[r2SCAN+D3(BJ)-ATM] In₂AlGa₃P₆ [P1]: relative permittivity εr (electronic contribution, averaged over directions) = 9.137, directionally averaged long-wavelength refractive index = 3.023
[DFT-r2SCAN] In₂AlGaSe₄ [P1], under biaxial strain of +1.6% in the (001) plane: relative permittivity εr (electronic contribution, averaged over directions) = 8.156, directionally averaged long-wavelength refractive index = 2.856
[DFT-PBEsol] Be₂Zn₄Se₂Te₃S [Cm] (remark: doubtful): relative permittivity εr (electronic contribution, averaged over directions) = 7.596, directionally averaged long-wavelength refractive index = 2.756
[SOGGA11] zincblende beryllium selenide, 20 GPa: relative permittivity εr (electronic contribution, averaged over directions) = 6.604, directionally averaged long-wavelength refractive index = 2.570, Δn (ne − no) = 0.000 [measured: BeSe (F-43m) at ambient pressure: electronic permittivity = 6.1]
[DFT-PBEsol] tantala [Cmmm]: relative permittivity εr (electronic contribution, averaged over directions) = 5.513, directionally averaged long-wavelength refractive index = 2.348 [measured: Ta2O5 (phase not stated): electronic permittivity = 4.84 (from refractive index squared), refractive index = 2.28 (at 400 nm)]
[DFT-r2SCAN] Na₅CuO₄ [C2/m] (remark: doubtful): relative permittivity εr (electronic contribution, averaged over directions) = 3.597, directionally averaged long-wavelength refractive index = 1.897
[r2SCAN+D4] Rb2TeO2F4 [C2/m]: relative permittivity εr (electronic contribution, averaged over directions) = 2.345, directionally averaged long-wavelength refractive index = 1.531
[DFT-PBEsol] ordered PtI₀.₅Br₁.₅ [P1] (remark: doubtful): relative permittivity εr (electronic contribution, averaged over directions) = 8.707, directionally averaged long-wavelength refractive index = 2.951